formula  symmetry  case  method  remark  result  observed
BaSrC4  Cm, monoclinic  1/1 SL  DFT-LDA  doubtful  hole effective mass mh* harmonically averaged over directions 2.602 m_e  -
LaAlTeSe  Pm  3 + 3 superlattice  r2SCAN meta-GGA  -  average volume per atom 27.5 Å³/atom  -
VIr2  C2/m, monoclinic  -  DFT (PBEsol)  -  density of electronic states g(E) within roughly 0.4 eV on either side of the Fermi level 0.929 states/eV per atom; highest zone-center phonon frequency of the computed cell 294.8 cm-1  -
Cs2Tl2NiPdSe4  Pmn2_1, orthorhombic  2/2 SL  r2SCAN meta-GGA  -  electron effective mass 0.64 m_e  -
zinc-blende BP  F-43m  -  r2SCAN meta-GGA  -  onset of the high-absorption region (α ≥ 10/μm) 3.761 eV; optical reflectance for 589 nm light 26.58 %; 589 nm refractive index 3.128; extinction coefficient k at 589 nm 0.000; 193 nm refractive index 4.040; extinction coefficient k at 193 nm 4.742  refractive index 3.26 (at 514.5 nm, 298 K, Brewster angle)
HfTiV4Mo2N4  Pmm2, orthorhombic  1/1 SL  PET-OMAD-S (machine-learned potential)  -  G_Hill 79.54 GPa; modulus of elasticity (Hill average) 207.5 GPa; Poisson's ratio (Voigt–Reuss–Hill average) 0.304; longitudinal wave velocity of the polycrystalline aggregate 5.909 km/s; transverse acoustic velocity vT in polycrystalline form 3.136 km/s; ΘD (elastic) 460.9 K  -
HfTiI5Br  Cm  1 + 1 superlattice  rev-vdW-DF2+SOC  doubtful: the k-mesh, or the interpolation on it, may be too coarse  maximum local spin moment 0.667 Bohr magnetons  -
SrPbH2O2ClBr  P3m1, trigonal  2/2 SL  DFT (PBEsol)  -  formation enthalpy -1.65 eV per atom  -
KNaIn2As2  Cm  1 + 1 superlattice  MS0  -  hole effective mass mh* harmonically averaged over directions 0.670 m_e  -
Fe3Co3Pt2  Pmm2, orthorhombic  1/1 SL  DFT (PBEsol)  -  density ρ 12.74 g/cm3; avg. NN distance rNN 2.518 Å; lattice constant a 4.155 Å; b 5.139 Å; c-axis length 4.483 Å; average bond length from Co to its 12 closest atoms 2.564 Å  -
CoNi  P4/mmm, tetragonal  3/3 SL  DFT-LDA  -  magnetization M 1.06 μB per atom  CoNi (alloy, Fm-3m): saturation moment per atom 1.235 μB (magnetic induction)
LaFeAl3  Pm-3m  -  MACE-MPA-0 (machine-learned potential)  -  formation enthalpy -0.40 eV per atom  -
GeS2  P4_2/nmc, tetragonal  -  DFT-LDA  -  average volume per atom 20.7 Å³/atom  GeS2 (I-42d): volume 22.88 Å³/atom (diffraction)
TaPt3  P-6m2, hexagonal  -  DFT (PBEsol)  -  calculated energy band gap 0.00 eV  -
LuScSe2  P-3m1, trigonal  4/4 SL  MS-PBEl  doubtful: the k-mesh, or the interpolation on it, may be too coarse  density of electronic states g(E) within roughly 0.4 eV on either side of the Fermi level 0.410 states/eV per atom  -
Hf2V4AsP  Amm2, orthorhombic  1/1 SL  PET-MAD-S 1.6 (machine-learned potential)  -  G_Hill 86.49 GPa; modulus of elasticity (Hill average) 219.1 GPa; highest zone-center phonon frequency of the computed cell 430.2 cm-1; Poisson's ratio (Voigt–Reuss–Hill average) 0.267; longitudinal wave velocity of the polycrystalline aggregate 5.481 km/s; transverse acoustic velocity vT in polycrystalline form 3.092 km/s  -